With PBEsol, we obtain for the (11-20) surface of GaAlNP (R3m) (3.5 Å film) a theoretical minimum direct energy gap of 2.616 eV.
Calculations on the (11-20) surface of wurtzite GaP (P63mc) (7.7 Å film) with HSE06@PBE yield a theoretical minimum direct energy gap of 2.586 eV. Experiment gives GaP (P63mc) a band gap of 2.19 eV (nanostructure, film, 10 K, photoluminescence excitation).
Calculations on TaNbO5 (Pmn21) with HSE06@PBE yield a theoretical minimum direct energy gap of 4.568 eV.
With PBE, we obtain for hexagonal sodium antimonide(0001) surface (P6₃/mmc, no. 194) (9.5 Å film) a theoretical minimum direct energy gap of 0.564 eV. Measurements on Na3Sb (hexagonal, P63/mmc) find a band gap of 1.1 eV (n-type photocathode).
With HSE06@PBE, we obtain for tungsten dioxydibromide (Pmma, no. 51) a theoretical minimum direct energy gap of 1.951 eV.
Calculations on Ga2AlP3 (Imm2) with PBE0@PBE yield a theoretical minimum direct energy gap of 3.493 eV.
Calculations on CaSr₂F₆ (P3̄m1, no. 164) with LDA yield a theoretical minimum direct energy gap of 7.029 eV.
With PBE, we obtain for the (0001) surface of InGaO3 (R-3) (18.8 Å film) a theoretical minimum direct energy gap of 1.810 eV. Measurements on bulk InGaO3 (β-Ga2O3 type, C2/m) find a band gap of 3.3 eV (approximate).
Calculations on ordered Zr₀.₅Ti₀.₅O₂(100) surface (Pmn2₁, no. 31) (5.8 Å film) with vdW-DF-C09 yield a theoretical minimum direct energy gap of 4.069 eV. As measured, bulk Zr0.5Ti0.5O2 (alloy, Pbcn) has a band gap of 3.65 eV (diffuse reflectance at room temperature).
Calculations on a sheet of BN (P-6m2) (2 layers) with HSE06@PBE yield a theoretical minimum direct energy gap of 5.925 eV. When BN (hexagonal (layered), P63/mmc) is measured, the smallest direct gap is 6.42 eV (film, 300 K, photocurrent excitation spectroscopy).
With HSE06@PBE, we obtain for Ga₃PAs₂(100) surface (Imm2, no. 44) (7.9 Å film) a theoretical minimum direct energy gap of 1.913 eV.
With HSE06, we obtain for magnesium metagermanate(100) surface (C2/m, no. 12) (18.5 Å film) a theoretical minimum direct energy gap of 4.709 eV. In the lab, bulk MgGeO3 (Pbca) shows an optical gap of 5.68 eV (polycrystal, 295 K, diffuse reflectance).
With HSEsol, we obtain for CuLuNI(112̄0) surface (P3m1, no. 156) (5.6 Å film) a theoretical minimum direct energy gap of 2.148 eV.
With rSCAN, we obtain for wurtzite silicon carbide(101̄0) surface (5.4 Å film, hydrogen-capped) a theoretical minimum direct energy gap of 4.001 eV. Experiment gives bulk SiC (3C, F-43m) a smallest direct gap of 5.8 eV (X5v-X1c critical point transition, assigned with band calculation, reflectivity).
With HSE06, we obtain for zirconia(100) surface (P4₂/nmc, no. 137) (5.4 Å film) a theoretical minimum direct energy gap of 4.140 eV. Measurements on ZrO2 (tetragonal, P42/nmc) find a smallest direct gap of 5.87 eV (film, nanostructure, 5 nm layers in Al2O3 nanolaminate, Al2O3 absorption subtracted, optical transmission and reflection).
With HSE06@PBE, we obtain for Y₂TeO₆(101̄1) surface (R3̄, no. 148) (14.7 Å film) a theoretical minimum direct energy gap of 4.796 eV.
With HSE06@PBE, we obtain for Zn₂MgSe₃(010) surface (Imm2, no. 44) (18.3 Å film) a theoretical minimum direct energy gap of 2.860 eV.
Calculations on wurtzite indium phosphide(101̄0) surface (P6₃mc, no. 186) (14.4 Å film) with PBE yield a theoretical minimum direct energy gap of 0.969 eV. In experiments on InP (P63mc), the band gap is 1.42 eV (nanostructure, 300 K, photoluminescence).
Calculations on rock-salt lead telluride with r2SCAN yield a theoretical minimum direct energy gap of 0.986 eV. When it is measured, the smallest direct gap is 0.32 eV (rocksalt, 300 K, direct).
Calculations on ordered Ge₀.₅Sn₀.₅O₂(100) surface (Cmmm, no. 65) (6.5 Å film) with HSE06@PBE yield a theoretical minimum direct energy gap of 2.508 eV.
Calculations on zirconium diselenide(100) surface (Pca2₁, no. 29) (13.3 Å film) with rSCAN yield a theoretical minimum direct energy gap of 1.234 eV. In experiments on bulk ZrSe2 (P-3m1), the smallest direct gap is 1.61 eV.
Calculations on a sheet of Ge2SSe (P21/m) (2 layers) with HSE06@PBE yield a theoretical minimum direct energy gap of 1.835 eV. Experimentally, bulk Ge2SSe (alloy, Pnma) has a smallest direct gap of 1.38 eV (polarised absorption and photoreflectance).
Calculations on Au₂K₂GeSe₄ (Fddd, no. 70) with HSE06@PBE yield a theoretical minimum direct energy gap of 1.978 eV.
With HSE06@PBE, we obtain for a 2D form of BiSbSeTe₂ (C2/m, no. 12) (2 layers) a theoretical minimum direct energy gap of 0.869 eV.
Calculations on Cu₃InO₂(0001) surface (R3̄m, no. 166) (6.5 Å film) with PBE yield a theoretical minimum direct energy gap of 0.905 eV.
With HSE06@PBE, we obtain for c-silicon(110) surface (5.8 Å film, hydrogen-capped) a theoretical minimum direct energy gap of 2.160 eV. When bulk Si (diamond, Fd-3m) is measured, the smallest direct gap is 3.4 eV (approximate).
With HSE06, we obtain for InScYN₃ (P3m1, no. 156) a theoretical minimum direct energy gap of 3.182 eV.
Calculations on the (10-10) surface of wurtzite CdSe (P63mc) (11.4 Å film) with PBE yield a theoretical minimum direct energy gap of 1.136 eV. In the lab, bulk CdSe (hexagonal, P63mc) shows a band gap of 1.74 eV.
Calculations on marcasite-type RuP2 (Pnnm) with PBE+D2 yield a theoretical minimum direct energy gap of 0.987 eV.
With AM05, we obtain for perovskite BaZrS3 (Pnma) a theoretical minimum direct energy gap of 0.928 eV. In the lab, it shows a band gap of 1.88 eV (powder, diffuse reflectance).
With HSE06@PBE, we obtain for a (110) slab of boron phosphide (about 8 Å thick, with As for the outermost P) a theoretical minimum direct energy gap of 2.211 eV.
With PBE0@PBE, we obtain for LiAgS (Cmcm, no. 63) a theoretical minimum direct energy gap of 3.536 eV.